crystal & symmetry & system & measured & method & remark & result \\
\hline
hexagonal GaSrSi & P-6m2, hexagonal & - & - & DFT (LDA) & - & calculated energy gap 0.00 eV \\
trigonal VRuZr2N4 & P3m1, trigonal & - & - & vdW-DF & - & electronic DOS in a window of about ±0.2 eV centered on the Fermi energy 0.578 states/eV per atom \\
NaRb2TlF6 & R-3 & -2.25% biaxial strain in the (0001) plane, other dimensions held & - & DD-r²SCANH & - & calculated energy gap 9.03 eV \\
cubic PtCo3N & Pm-3m, cubic & (001) biaxial strain, ε∥ = +2%, ε⊥ = 0 & - & PBEsol+DMFT & - & largest local d moment surviving at long times in the paramagnet 1.033 μ_B; max. d-shell μ_inst 1.697 μ_B; effective mass enhancement 2.733 \\
orthorhombic Al2GaN3 & Immm, orthorhombic & - & Al2GaN3 (alloy, P63mc): band gap = 4.87 eV (film, optical transmittance and reflectance) & hybrid DFT (HSE06) & - & calculated energy gap 4.12 eV \\
trigonal SnSiC & P-3m1, trigonal & +1.5% uniaxial strain parallel to [1-100] & - & DFT (PBEsol) & - & electronic DOS in a window of about ±0.2 eV centered on the Fermi energy 0.137 states/eV per atom; E_strain 2.039 meV/atom; σ_uniaxial (tensile > 0) 2.480 GPa \\
MgZn3Si4As8 & P1 & - & - & DFT (PBEsol) & without LO-TO splitting & highest-frequency Γ mode without LO–TO splitting 406 cm^-1 \\
rhombohedral TaSi3C4 & R3m, rhombohedral & - & - & DFT (r2SCAN) & - & electronic DOS in a window of about ±0.2 eV centered on the Fermi energy 0.308 states/eV per atom \\
monoclinic Zn3PbHgS3Te2 & Cm, monoclinic & - & - & r²SCANh & - & calculated energy gap 1.80 eV \\
Ca2HfZrSbP3 & Pm & -1% biaxial strain in the (001) plane & - & DFT (r2SCAN) & - & lowest q = 0 optical phonon frequency ν_opt (minus sign if imaginary) 82.20 cm^-1 \\
MgAuCuGa & F-43m & - & - & DFT (r2SCAN) & - & crystallographic density Dx 9.559 g/cm³; average nearest-neighbor distance 2.714 Å; unit-cell parameter a 6.269 Å; average Au-site bond length (8 nearest neighbors) 2.714 Å \\
rhombohedral Y2OSeF2 & R-3m, rhombohedral & - & - & DFT (r2SCAN) & - & calculated smallest direct gap 3.364 eV \\